Mn2N [P-31m, No. 162], spins up-up-down / WC / calculated band gap: 0.00 eV
MnK2Cl4Br2 [I4/mmm, No. 139] / WC / calculated band gap: 0.61 eV
B6As [R-3m, No. 166], +1.5% shear strain between [0001] and [11-20] / HSE06@PBE / calculated band gap: 3.32 eV; vs experimental value: unstrained B6As (R-3m): band gap 3.47 eV (0 K, photoluminescence at 8-294 K)
C6H4BCl3N2Se [C2/m, No. 12], at 3 GPa / TASK / calculated band gap: 1.71 eV
Sc3Co4Zn [R-3m] / HLE17 / calculated band gap: 0.00 eV
Ag2Hg5V [I4/mmm, No. 139] / HSE06 / calculated band gap: 0.00 eV
Ti2BaO5 [C2/m, No. 12] / SG4 / calculated band gap: 1.86 eV; vs experimental value: Ti2BaO5 (C2): band gap 3.4 eV (single crystal, optical absorption edge)
Bi2MnPb3O9 [P-3m1, No. 164] / r2SCAN / calculated band gap: 0.00 eV